First-principles data

Calculations on fluorite-type LaH2 with revPBE+D3 yield a formation enthalpy of -0.6 eV per atom. Experimentally, it has a formation enthalpy of -208 kJ/mol (298 K).

Calculations on double perovskite NbInCa2O6 with HSE06+D3 yield a formation enthalpy of -2.8 eV per atom.

With HSE06+D3, we obtain for wurtzite-stannite MgCu2SiS4 a formation enthalpy of -0.9 eV per atom.

Calculations on BiSeI in No. 62 with BLYP (remark: it relaxed far from the starting structure) yield a formation enthalpy of -0.4 eV per atom. In experiments on it, the formation enthalpy is -102.7 kJ/mol, or -0.3548 eV/atom (powder, 298 K, EMF of concentration cells).

Calculations on PrPt2 in Fd-3m with LDA yield a formation enthalpy of -1.0 eV per atom.

With HSEsol, we obtain for Cu12Sb4S13 tetrahedrite a formation enthalpy of -0.3 eV per atom. Experiment gives it a formation enthalpy of -929 kJ/mol (at 298 K, by electromotive force measurements).

With RPBE, we obtain for Nb2CuTl3Se12 in No. 14 (remark: it relaxed far from the starting structure) a formation enthalpy of -0.5 eV per atom.

With optB86b-vdW, we obtain for half-Heusler SnNiTi a formation enthalpy of -0.6 eV per atom.

With RPA, we obtain for AlB2-type YB2 in No. 191 (on the r2SCAN structure) a formation enthalpy of -0.7 eV per atom.

With revTPSS, we obtain for cubic SiP2O7 in No. 205 a formation enthalpy of -2.3 eV per atom.

With PBE0, we obtain for Tl2Ba2CaCu2O8 in I4/mmm a formation enthalpy of -1.5 eV per atom.

Calculations on α-WB with r2SCAN+rVV10 yield a formation enthalpy of -0.4 eV per atom. When it is measured, the formation enthalpy is -66.1 kJ/mol, or -0.343 eV/atom (tetragonal, 298 K).

With optB86b-vdW, we obtain for PtSe2 in No. 164 a formation enthalpy of -0.4 eV per atom.

With PBEsol, we obtain for cubic Laves phase Al2Lu a formation enthalpy of -0.5 eV per atom.

Calculations on Bi2Ge3O9 in No. 176 with r2SCAN0 yield a formation enthalpy of -1.6 eV per atom.

With revTPSS, we obtain for rock-salt LaP in Fm-3m a formation enthalpy of -1.6 eV per atom. Experimentally, it has a formation enthalpy of -72.2 kcal/mol, or -1.57 eV/atom (NaCl type).